Crystal	Space group	System	Functional	Remark	Result	observed
CoFeNi	Pmm2	-	EAM (force field)	-	lowest q = 0 optical phonon frequency ν_opt (minus sign if imaginary) 62.02 cm-1	-
BaTi2Sb2S	P4/mmm	-	GGA-PBEsol	-	mean atomic volume 24 Å3/atom	-
F₅OPb₂	C2/m	-	GGA-PBEsol	-	hole effective mass (harmonic mean over directions) 1.345 m_e	-
AuSb3	P4/mmm	-	optB88-vdW	-	calculated band gap 0.0 eV	-
Cu3Au-type Au₃Li	-	-	RPBE	-	enthalpy of formation -0.4 eV/atom	-
B1 AlAs	-	-	GGA-PBE	-	mean atomic volume 19 Å3/atom	AlAs (F-43m): volume 22.67 Å³/atom (diffraction)
GeSiS2Se2	C2	C2 order with 67% unlike pairs	GGA-PBE	-	calculated band gap 1.6 eV	-
Ge₂SiSn	Cm	-	LDA	-	lattice constant a 21.15 Å; cell length b 4.081 Å; length of lattice vector c 7.075 Å; calculated density 5.053 g cm⁻³; avg. NN distance rNN 2.442 Å; conventional unit cell angle β 109.4 deg	-
InGaSe2Te	P3m1	-	rev-vdW-DF2	-	density of states within about 0.4 eV of the Fermi energy 0.351 states/eV per atom	-
Ba₂Hf₃O₉Sr	P4/mmm	-	GGA-PBE	-	enthalpy of formation -3.4 eV/atom	-
SSeSn	P3m1	P3m1 chemical order, 10% hetero-pairs	LDA	-	calculated band gap 0.5 eV	SSeSn (alloy, P-3m1): band gap 1.59 eV (nanostructure, diffuse reflectance)
CdCl₂	-	ultrathin sheet, biaxially strained in plane by +1%	PW91	-	calculated lowest direct bandgap 3.851 eV	-
MoNb₂Ru₉	P4/mmm	(110) plane strained biaxially by -1.5%	GGA-PBE	-	calculated band gap 0.0 eV	-
Pb₇SSe₃Te₃	Cm	[100], [010] shear strain component = +4.5%	GGA-PBEsol	doubtful: the cell's symmetry or starting geometry may have kept it from a lower structure	calculated band gap 0.0 eV	-
cubic CsPbBr3	Pm-3m	+2.4% uniaxial strain along [110]	GGA-PBE	-	hole effective mass (harmonic mean over directions) 0.185 m_e; E_strain 1.120 meV atom⁻¹; uniaxial stress (+ tensile, − compressive) 0.350 GPa	unstrained CsPbBr3 (Pnma): hole mass 0.24 m_e (single crystal, angle-resolved photoelectron spectroscopy)
GaInN₄Sc₂	Cmmm	-	GW (G0W0 from PBE)	-	calculated band gap 0.8 eV	-
Al₃InO₈Zn₂	Cm	(010) plane strained biaxially by -4.5%	GGA-PBE	-	electron effective mass m* 0.30 m_e	-
Bi₂Sr₂Zn	Ibam	+2.4% [001] uniaxial strain, lateral dimensions fixed	r²SCAN	-	avg. NN distance rNN 3.025 Å; shortest bond length from Bi to its first coordination sphere 2.845 Å; longest Bi bond length in the first coordination shell 2.845 Å	-
Al₃Co	P6̄m2	-	GGA-PBE	-	density of states within about 0.2 eV of the Fermi energy 0.595 states/eV per atom; mean Fermi velocity ⟨vF⟩ 3.971 10⁵ m/s; spin polarisation of the electronic states near the Fermi level -12.18 %; maximum spin magnetic moment on a single atom 0.452 Bohr magnetons	-
K₂MoO₆Zr	P4/mmm	external pressure of 6 GPa	GGA-PBE	-	density of states within about 0.2 eV of the Fermi energy 0.115 states/eV per atom	-
ErFeSe₄Y	Cmc2₁	-	GGA-PBE	-	mean atomic volume 24 Å3/atom	-
Ru₂TaTi	P4/mmm	-	LDA	-	density of states within about 0.2 eV of the Fermi energy 0.762 states/eV per atom; mean Fermi velocity ⟨vF⟩ 3.237 10⁵ m/s	-
Na2VO3	Cmc21	-	GGA-PBEsol	-	maximum spin magnetic moment on a single atom 0.883 Bohr magnetons	-
Pb2F2ClBr	P4mm	-1.5% uniaxial strain along [100]	GGA-PBE	-	E_strain 0.698 meV atom⁻¹; uniaxial stress (+ tensile, − compressive) -0.671 GPa	-